{"compound": "lead selenide (PbSe)", "space_group": "Cmcm", "system": "substitutional bismuth on the selenium site, 1 in 12", "method": "r2SCAN+rVV10", "remark": "doubtful: it includes the strain energy of another functional's geometry", "energy of substitution [eV]": 2.39}
{"compound": "Ge4SnSiN8", "space_group": "R3m", "system": "neutral vacant germanium site (4-fold site), 28-atom cell, from the pure elements", "method": "AM05", "remark": "doubtful: it includes the strain energy of another functional's geometry", "E_f [eV]": 8.28}
{"compound": "Hf2ZrSe6", "space_group": "C2/m", "system": "sheet, 2 layers", "method": "PBE0@PBE", "electron affinity [eV]": 4.40}
{"compound": "Ga5AlSb6", "space_group": "P2", "system": "neutral vacant gallium site (site 2 of 3), 24-atom cell", "method": "DFT (PBEsol)", "mean outward NN displacement Δr around the defect [Å]": -0.315, "largest displacement magnitude among host-lattice atoms [Å]": 0.349}
{"compound": "AuCu3-type ScIn3", "method": "revPBE", "N(E) within ~0.2 eV of EF [states/eV per atom]": 0.515}
{"compound": "VBC", "space_group": "P-6m2", "method": "PET-OMat-S (machine-learned potential)", "atomic volume [Å^3/atom]": 7.7}
{"compound": "yttrium monobromide (YBr)", "space_group": "P-3m1", "system": "nanosheet, 2 layers", "method": "rVV10", "E_vac − EF [eV]": 4.75}
{"compound": "SnSiO4", "space_group": "Cmmm", "system": "(010) surface plane, 13.0 Å film", "method": "DFT-LDA", "VBM depth below vacuum [eV]": 7.62}
{"compound": "tantalum disulfide (TaS2)", "space_group": "R-3m", "system": "nanosheet, 1 layer", "method": "PBE+D3(BJ)", "mean nearest-neighbour (NN) spacing [Å]": 2.471, "distance between the outermost atomic planes [Å]": 3.085, "unit-cell parameter a [Å]": 3.343}
{"compound": "Cu2InAlO4", "space_group": "P-3m1", "method": "DFT-LDA", "calculated maximum bandgap in the neighbourhood of the Fermi energy [eV]": 0.636, "calculated occupied-unoccupied gap [eV]": 0.636}
{"compound": "Pd", "space_group": "Fm-3m", "method": "DFT (PBEsol)", "atomic volume [Å^3/atom]": 14.6, "measured": "volume 14.71 Å³/atom (diffraction)"}
{"compound": "rock-salt hafnium nitride", "space_group": "Fm-3m", "system": "(001) surface plane, 9.1 Å film", "method": "WC", "calculated energy gap [eV]": 0.00, "measured": "bulk HfN (Fm-3m): band gap 0 eV (a metal, no gap)"}
{"compound": "dihafnium silicide (Hf2Si)", "space_group": "I4/mcm", "system": "(101) surface plane, 6.0 Å film", "method": "DFT-LDA", "mean nearest-neighbour (NN) spacing [Å]": 2.658, "film thickness t from the outermost nuclear positions [Å]": 4.441, "separation of the closest pair of atoms [Å]": 2.597}
{"compound": "hcp Fe", "space_group": "P63/mmc", "system": "(0001) surface, 9.6 Å film", "method": "r2SCAN meta-GGA", "remark": "doubtful", "E_vac − EF [eV]": 5.23, "measured": "Fe (bcc, Im-3m): work function 4.7 eV (photoelectric)"}
{"compound": "Ga4AlP5", "space_group": "R3m", "method": "PET-OMAD-S (machine-learned potential)", "atomic volume [Å^3/atom]": 20.2}
{"compound": "C40 CrSi2", "space_group": "P6222", "system": "(0001) surface, 10.5 Å film", "method": "HSE06 hybrid DFT", "electron affinity [eV]": 3.90}
{"compound": "AuGaGeSe4", "space_group": "I-4", "method": "HSE06@PBE", "calculated energy gap [eV]": 1.25}
{"compound": "LiIrGa2", "space_group": "I4/mmm", "system": "substitutional palladium on the iridium site, under +1.5% of biaxial strain in the (001) plane, 25% Pd", "method": "DFT (PBEsol)", "unit-cell parameter a [Å]": 4.330, "lattice parameter c [Å]": 5.933, "mean distance between the dopant and its 14 nearest neighbours [Å]": 2.811, "relative change in volume per atom [%]": 0.673}
{"compound": "Pt3PdSi4", "space_group": "Pm", "system": "Fe substituting for Pt (site 2 of 3), 1 in 12", "method": "PET-OMat-S (machine-learned potential)", "energy of substitution [eV]": 0.38}
{"compound": "LiPd7", "space_group": "Fm-3m", "system": "substitutional magnesium on the lithium site, 1 in 4", "method": "r2SCAN meta-GGA", "unit-cell parameter a [Å]": 7.782, "mean distance between the dopant and its 12 nearest neighbours [Å]": 2.767, "relative change in volume per atom [%]": 0.700}
{"compound": "AgFeAs", "space_group": "P4/nmm", "system": "(001) surface plane, 6.0 Å film", "method": "DFT (PBEsol)", "remark": "doubtful", "N(E) within ~0.2 eV of EF [states/eV per atom]": 0.547}
{"compound": "Mo6GaAl", "space_group": "Pm-3", "system": "neutral antisite aluminum on the gallium sublattice, 32-atom cell, from the pure elements", "method": "DFT (PBEsol)", "E_f [eV]": -0.20}
{"compound": "CoCu3", "space_group": "Fm-3m", "system": "(110) surface plane, 8.1 Å film", "method": "DFT (PBE)", "N(E) within ~0.2 eV of EF [states/eV per atom]": 1.119, "degree of spin polarisation around EF [%]": -65.99, "largest on-site spin moment [μ_B]": 1.641}
{"compound": "germanium phosphide (GeP)", "space_group": "C2/m", "system": "nanosheet, 1 layer", "method": "HSE06@PBE", "calculated lowest direct bandgap [eV]": 2.475, "measured": "bulk GeP (C2/m): band gap 0.9 eV"}
{"compound": "BiSbS3", "space_group": "Cm", "system": "nanosheet, 2 layers", "method": "PBE+D3(BJ)", "CBM effective mass [m₀]": 0.41}
{"compound": "ZrTi4N5", "space_group": "C2/m", "system": "neutral vacant titanium site (site 1 of 2), 30-atom cell, from the pure elements", "method": "PET-OMAD-S (machine-learned potential)", "E_f [eV]": 3.44}
{"compound": "Ti3MoSi2C6", "space_group": "C2", "method": "DFT (PBEsol)", "formation energy from the elements [eV/atom]": 0.07}
{"compound": "tantalum hemicarbide (Ta2C)", "system": "film, in (10-10) orientation,, about 11 Å thick", "method": "DFT (PBE)", "N(E) within ~0.2 eV of EF [states/eV per atom]": 0.690}
{"compound": "Mg2SiGeO6", "space_group": "R3", "method": "revPBE+D3", "formation energy from the elements [eV/atom]": -2.42}
{"compound": "delta-gallium selenide", "space_group": "P63mc", "method": "HSE06@PBE", "calculated lowest direct bandgap [eV]": 1.508, "measured": "GaSe (P63mc): band gap 3.5 eV (film, 1 layer, 77 K, scanning tunnelling spectroscopy)"}
{"compound": "SnSi3", "space_group": "P3m1", "method": "GFN1-xTB (tight binding)", "atomic volume [Å^3/atom]": 24.1}
{"compound": "Pb2SSe", "space_group": "P3m1", "system": "(11-20) surface plane, 7.6 Å film", "method": "SCAN", "VBM depth below vacuum [eV]": 4.76}